Calculations on Hf2Nb2CrN5 [I4/mmm] with PET-OMat-S (machine-learned potential) yield a volume of 11.0 Å³/atom.
Calculations on CaZrNi₆Si₄ [No. 191] with MACE-MPA-0 (machine-learned potential) yield an elastic constant C44 of 83.99 GPa.
With PET-OMat-S (machine-learned potential), we obtain for ordered W₀.₂₅Mo₀.₇₅N [No. 10] a bulk modulus of 347 GPa.
With PBE, we obtain for TiTaNb5Ru7 [Amm2] (+2% uniaxial strain along [100]) (remark: doubtful) an energy relative to the unstrained cell of 5.283 meV/atom.
Calculations on Pd₆Ge₂Si [No. 189] (ε_biax = +1.2% in the (0001) plane) with PET-MAD-S 1.6 (machine-learned potential) yield an energy relative to the unstrained cell of 1.097 meV/atom and a mean in-plane stress, positive in tension of 0.935 GPa.
With TPSS, we obtain for ordered Si₀.₅Ge₀.₁₂₅Sn₀.₃₇₅ [No. 3] a density of states within about 0.2 eV of the Fermi level of 0.029 states/eV per atom.
Calculations on Au4Zn [R-3m] with MACE-MPA-0 (machine-learned potential) yield a volume of 17.5 Å³/atom.
Calculations on Ca₃Cu₇NiSn₄ [No. 186] with PBE yield a formation energy of -0.31 eV/atom.
With SevenNet-0 (machine-learned potential), we obtain for rhodochrosite (MnCO3) [R-3c] (remark: not the ground state) a volume of 10.8 Å³/atom. Experimentally, it has a volume of 10.29 Å³/atom (295 K, diffraction).
Calculations on Pb₂Si₃C₄Ge [No. 156] (ε_biax = +1.5% in the (0001) plane, all other strains zero) with rev-vdW-DF2 yield a mean distance to the nearest neighbour of 2.082 Å, a shortest distance from Si to its first shell of neighbours of 1.854 Å and a longest distance from Si to its first shell of neighbours of 1.967 Å.
With EAM (force field), we obtain for Ni₂Cu₃Al₅ [No. 123] (+4.5% shear, axes [001] and [100]) a shear stress of 2.394 GPa.
Calculations on Ta₂RuN₃ [No. 189] with PBE yield a formation energy of -0.72 eV/atom.
Calculations on InBN₂ [No. 187] with HSE06 yield a theoretical smallest direct gap of 0.479 eV.
Calculations on InY₂AlN₄ [No. 115] with r2SCAN yield a shear modulus (Hill average) of 45.45 GPa, a Young's modulus (Hill average) of 121.8 GPa, an elastic constant C11 of 223.0 GPa, an elastic constant C12 of 139.3 GPa and an elastic constant C13 of 109.1 GPa.
Calculations on Sc₂PCl₃ [No. 123] with PET-MAD-S 1.6 (machine-learned potential) yield a volume of 22.9 Å³/atom.
Calculations on SbNbP₂Cl₂ [No. 156] with PBE+D3(BJ) yield a lattice constant a of 3.471 Å, a lattice constant c of 12.30 Å, a density of 4.495 g/cm³ and a mean distance to the nearest neighbour of 2.597 Å.
With PBE, we obtain for Ti3Nb2N5 [R-3m] (-1.2% biaxial strain in the (10-10) plane) a lattice constant a of 3.053 Å, a lattice constant c of 37.30 Å, a density of 6.681 g/cm³, a mean distance to the nearest neighbour of 2.134 Å, a shortest distance from Nb to its first shell of neighbours of 2.184 Å and a longest distance from Nb to its first shell of neighbours of 2.197 Å.
Calculations on Co₃NiSi₈ [No. 65] (+2% strain along [010], no Poisson relaxation) with PBEsol yield a mean distance to the nearest neighbour of 2.309 Å, a shortest distance from Co to its first shell of neighbours of 2.300 Å and a longest distance from Co to its first shell of neighbours of 2.324 Å.
With PBE+D3(BJ), we obtain for PtSeTe [No. 156] (under an applied pressure of 1 GPa) a change in volume of -1.312 %.
With AM05, we obtain for T′-La₂PdO₄ [No. 139] (remark: doubtful) a density of states within about 0.2 eV of the Fermi level of 0.356 states/eV per atom.
Calculations on ordered Sn₀.₅Si₀.₅C [No. 186] with PBE+D3(BJ) yield a lowest optical phonon at the zone centre (negative if imaginary) of 84.84 cm⁻¹.
Calculations on BaFe₂TiO₆ [No. 123] with PBEsol (remark: doubtful) yield a volume of 10.5 Å³/atom.
Calculations on Ta₂MoCo₉ [No. 160] with MACE-MPA-0 (machine-learned potential) yield a lowest optical phonon at the zone centre (negative if imaginary) of 85.13 cm⁻¹.
With vdW-DF2, we obtain for a sheet of MnBi2Te4 a largest spin moment on one atom of 4.554 μB.
Calculations on Mn₃Co₆Ga₂Si [No. 164] with LDA (remark: doubtful: the average over energy may be far from the value at the Fermi level itself, and can even change the other way) yield a spin polarisation near the Fermi level of 58.22 %.
With PET-OMat-S (machine-learned potential), we obtain for Mn₃Co₃Pt₂ [No. 115] a volume of 12.7 Å³/atom.
Calculations on Li₂P₃ [No. 12] (under an applied pressure of 6 GPa) with PBE+D3(BJ) yield a longest distance from Li to its first shell of neighbours of 2.461 Å and a change in volume of -10.36 %.
With PW91, we obtain for ordered Na₀.₅Li₀.₅C [No. 44] (remark: without LO-TO splitting) a highest zone-center phonon frequency of 1877 cm-1.
Calculations on NbMo3N4 [P-6m2] (-1% biaxial strain in the (10-10) plane) with PBEsol yield a density of states within about 0.2 eV of the Fermi level of 0.331 states/eV per atom, an energy relative to the unstrained cell of 5.073 meV/atom and a mean in-plane stress, positive in tension of -8.016 GPa.
With r2SCAN, we obtain for TiMoRu3Ni3 [P4mm] a density of states within about 0.2 eV of the Fermi level of 0.719 states/eV per atom.
With PBEsol, we obtain for berthierite (FeSb₂S₄) (under an applied pressure of 8 GPa) (remark: doubtful: the gap is so narrow that the bands may be crossed or inverted) a theoretical smallest direct gap of 0.176 eV.
Calculations on WMo₃Se₂Te₆ [No. 8] (-0.5% uniaxial strain parallel to [010]) with rev-vdW-DF2 yield a lattice constant a of 28.44 Å, a lattice constant b of 3.460 Å, a lattice constant c of 6.021 Å, a density of 7.977 g/cm³, a mean distance to the nearest neighbour of 2.639 Å and a shortest distance from W to its first shell of neighbours of 2.544 Å.